First-principles data

MgCu2ZrC2 (space group P4/mmm) by MACE-MPA-0 (machine-learned potential) => ΔHf 0.06 eV/atom
PbSiGe2 (space group P3m1) by PET-OMat-S (machine-learned potential) => ΔHf 0.25 eV/atom
Ge3CSi6 (space group Cm) by SevenNet-0 (machine-learned potential) => ΔHf 0.18 eV/atom
SnGeS2 (space group Cm) by GGA-PBE => ΔHf -0.31 eV/atom
As2Se3 (space group C2/m) by LDA (remark: doubtful: it includes the strain energy of another functional's geometry) => ΔHf -0.12 eV/atom; vs expt.: As2Se3 (P21/c): formation enthalpy -85.9 kJ/mol, or -0.178 eV per atom (at 298 K, by fluorine combustion calorimetry)
InGaAsSb (space group R3m) by LDA (remark: doubtful: it includes the strain energy of another functional's geometry) => ΔHf -0.09 eV/atom
Ti2CN (space group R-3m) by MACE-MPA-0 (machine-learned potential) => ΔHf -1.37 eV/atom
ZrTiSi2 (space group Pmn2_1) by LDA => ΔHf -0.91 eV/atom
K2NaAlP2 (space group Ibam) by r²SCAN (remark: doubtful: it includes the strain energy of another functional's geometry) => ΔHf -0.71 eV/atom
1T-TiSe2 (space group P-3m1), sheet, 1 layer by LDA => ΔHf -1.09 eV/atom
In5Ga3Te8 (space group C2) by LDA => ΔHf -0.24 eV/atom
CuInAl (space group Fmmm) by PET-MAD-S 1.6 (machine-learned potential) => ΔHf 0.01 eV/atom